First-principles data

When V5Ge3 [I4/mcm, no. 140] is calculated with DFT-LDA, the mean atomic volume is 13.0 A^3/atom. In experiments on V5Ge3 (P63/mcm), the volume is 14.23 Å³/atom (diffraction).
We ran rVV10 on h-TbInO3 and found that its mean atomic volume is 14.7 A^3/atom. Experiment gives it a volume of 14.14 Å³/atom (273 K, diffraction).
We ran r2SCAN+D4 on galenobismutite (PbBi2S4) and found that its mean atomic volume is 25.3 A^3/atom. In experiments on it, the volume is 25.03 Å³/atom (diffraction).
When inverse spinel CoGa2O4 [Imma, no. 74] is calculated with revPBE+D3 (remark: D3 may have made this false), the mean atomic volume is 10.4 A^3/atom.
When InF3 [R-3c, no. 167] is calculated with optB88-vdW, the mean atomic volume is 14.5 A^3/atom. Experimentally, it has a volume of 15.19 Å³/atom (diffraction).
We ran SCAN on C15 ZrZn2 [Fd-3m] and found that its mean atomic volume is 16.3 A^3/atom. As measured, it has a volume of 16.86 Å³/atom (diffraction).
When Ca12Al14O33 [I-4] is calculated with HSEsol, the mean atomic volume is 14.2 A^3/atom.
When FeGe2 [I4/mcm, no. 140] is calculated with rev-vdW-DF2, the mean atomic volume is 14.2 A^3/atom.
We ran MS2 on hexagonal La2O2S and found that its mean atomic volume is 19.5 A^3/atom. Experiment gives La2O2S (P-3m1) a volume of 19.70 Å³/atom (diffraction).
We ran DFT-LDA on inverse perovskite LiBaF3 and found that its mean atomic volume is 11.8 A^3/atom.
We ran B3LYP on beta-FeSe [P4/nmm] and found that its mean atomic volume is 42.6 A^3/atom. Experiment gives it a volume of 19.66 Å³/atom (295 K, diffraction).
We ran HSE06+D3 on Rh2S3 [Pbcn, no. 60] and found that its mean atomic volume is 15.0 A^3/atom. When it is measured, the volume is 15.54 Å³/atom (diffraction).
When Pd2MnSn [Fm-3m, no. 225] is calculated with BEEF-vdW, the mean atomic volume is 17.0 A^3/atom. As measured, Pd2MnSn (Fm-3m) has a volume of 16.25 Å³/atom (diffraction).
When hcp Cd [P63/mmc] is calculated with DFT-LDA, the mean atomic volume is 19.9 A^3/atom. In experiments on Cd (P63/mmc), the volume is 21.59 Å³/atom (diffraction).
When hexagonal P4O10 [R3c, no. 161] is calculated with HSEsol, the mean atomic volume is 17.4 A^3/atom. In experiments on it, the volume is 14.48 Å³/atom (diffraction).
When TlInP2Se6 [P-1, no. 2] is calculated with DFT (r2SCAN), the mean atomic volume is 28.2 A^3/atom. When TlInP2Se6 (P-1) is measured, the volume is 26.06 Å³/atom (175 K, diffraction).
We ran revTPSS on rhodochrosite (MnCO3) and found that its mean atomic volume is 10.3 A^3/atom. When it is measured, the volume is 10.32 Å³/atom (diffraction).
When BaIn2O4 [P21/c, no. 14] is calculated with r2SCAN+D4, the mean atomic volume is 14.7 A^3/atom. When it is measured, the volume is 14.68 Å³/atom (diffraction).
We ran DFT (r2SCAN) on C15 NdIr2 and found that its mean atomic volume is 18.6 A^3/atom. In the lab, it shows a volume of 18.33 Å³/atom (diffraction).
We ran PBE0 on CsBi3Se5 [Pnma, no. 62] and found that its mean atomic volume is 33.4 A^3/atom. In the lab, it shows a volume of 32.86 Å³/atom (293 K, diffraction).
We ran revPBE+D3 on Na2CdGe2Se6 [Cc, no. 9] and found that its mean atomic volume is 26.2 A^3/atom. Experiment gives it a volume of 27.11 Å³/atom (296 K, diffraction).
When filled skutterudite LaRu4P12 is calculated with AM05, the mean atomic volume is 15.1 A^3/atom.
When CuAlTe2 [I-42d] is calculated with optB88-vdW, the mean atomic volume is 28.0 A^3/atom.
We ran optB88-vdW on BSb [F-43m, no. 216] and found that its mean atomic volume is 18.4 A^3/atom.